r2SCAN meta-GGA predicts that Sm4Cu5P7 in I-42m, tetragonal (remark: 4f moments left out) has a magnetization M of 0.00 μB per atom.
r2SCAN+rVV10 predicts that Sn2Se5 in P1, triclinic has a magnetization M of 0.00 μB per atom.
r2SCAN meta-GGA predicts that In2TiO5 in Pnma, orthorhombic has a magnetization M of 0.00 μB per atom.
r2SCAN meta-GGA predicts that UFe4Al8 in I4/mmm, tetragonal (remark: the magnetic order is undecided) has a magnetization M of 0.16 μB per atom.
r2SCAN meta-GGA gives OsAl6 in Cmcm, orthorhombic a magnetization M of 0.00 μB per atom.
r2SCAN+rVV10 gives Sr2VN3 in C2/c a magnetization M of 0.00 μB per atom.
r2SCAN meta-GGA gives ScRhZn in Pnma a magnetization M of 0.00 μB per atom.
r2SCAN meta-GGA predicts that MnFe2Sn3 in Cmmm has a magnetization M of 1.27 μB per atom.
r2SCAN+rVV10 predicts that PuTe3 in Cmcm, orthorhombic (remark: the magnetic order is undecided) has a magnetization M of 1.21 μB per atom.
r2SCAN meta-GGA predicts that TiMn2Al5 in P4/mmm, tetragonal has a magnetization M of 0.77 μB per atom.
r2SCAN+rVV10 predicts that Cu2CdSiSe4 in Pmn2_1, orthorhombic has a magnetization M of 0.00 μB per atom.
r2SCAN meta-GGA predicts that Mn4Fe2Ga3 in C2/m has a magnetization M of 2.08 μB per atom.
r2SCAN meta-GGA gives YRh4Ge2 in Pnma a magnetization M of 0.00 μB per atom.
r2SCAN meta-GGA gives Na8Sr in I4/mmm, tetragonal a magnetization M of 0.00 μB per atom.
r2SCAN+rVV10 gives quaternary Heusler MnCoNiSn a magnetization M of 1.49 μB per atom. When it is measured, the saturation moment per atom is 1.2 μB (5 K, magnetisation isotherm to 50 kOe).
r2SCAN meta-GGA predicts that Sc2Al3 in Fdd2, orthorhombic has a magnetization M of 0.00 μB per atom.
r2SCAN meta-GGA predicts that ScPdSi in Pnma, orthorhombic has a magnetization M of 0.00 μB per atom.
r2SCAN+D4 gives Sb(TeO3)Cl in Pnma, orthorhombic a magnetization M of 0.00 μB per atom.
r2SCAN meta-GGA predicts that Gd4Zr3O12 in P-1, triclinic (remark: the magnetic order is undecided) has a magnetization M of 0.00 μB per atom.
HSE06+D3 gives CuZn2AlTe4 in I-42m, tetragonal a magnetization M of 0.00 μB per atom.
r2SCANh gives Mg8Hg4Zn3BeS16 in I-4m2, tetragonal a magnetization M of 0.00 μB per atom.
r2SCAN+rVV10 predicts that Hg24Zn7RhSe32 in I-42m has a magnetization M of 0.00 μB per atom.
HSE06 hybrid DFT gives rock-salt SrSe in Fm-3m a magnetization M of 0.00 μB per atom.
r2SCAN meta-GGA gives Y4Ge2N in I4/mmm, tetragonal a magnetization M of 0.00 μB per atom.